We ran HSE06 on Ti₂CoIn in C2/m, No. 12 (remark: doubtful: it includes the strain energy of another functional's geometry) and found that its formation enthalpy is -0.15 eV atom⁻¹. When YbNi₄P₂ in P4₂/mnm, No. 136 is calculated with LDA, the density of electronic states g(E) within roughly 0.4 eV on either side of the Fermi level is 0.685 states/eV per atom. When GdGaO3 in C2/m is calculated with PBEsol+SOC, the total magnetic moment per atom is 1.39 μ_B/atom. We ran r2SCAN on a slab cut parallel to the (001) plane of SrPd₅Bi₂ (thickness ≈ 12 Å, indices referred to the ordered cell, Sb substituted for the outermost Bi) and found that its WF is 4.74 eV. When a freestanding sheet of InSbSTe₂ in Pm, No. 6 (2-layer stack) is calculated with vdW-DF (remark: doubtful), the electron affinity is 5.19 eV. When the neutral La vacancy (V_La) (site 3 of 4) in La₉ScSn₂ in P4/mmm, No. 123 (24-atom supercell) is calculated with r2SCAN, the density of electronic states g(E) within roughly 0.4 eV on either side of the Fermi level is 1.287 states/eV per atom. When ScVO₄ (scandium vanadate) in P2/c, No. 13 is calculated with HISS, the computed band gap is 4.07 eV. In experiments on ScVO4 (I41/amd), the optical gap is 3.49 eV (77 K, lowest band of the luminescence excitation spectrum). We ran r2SCAN on Ta8CoNi3Al12 in R-3m and found that its ρ_calc is 9.515 g/cm3, its mean distance to the closest neighbouring atom is 2.589 Å, its unit cell dimension a is 10.15 Å, its lattice parameter c is 11.78 Å, its average distance from Ni to its 6 nearest neighbors is 2.453 Å and its average distance from Co to its 6 nearest neighbors is 2.440 Å.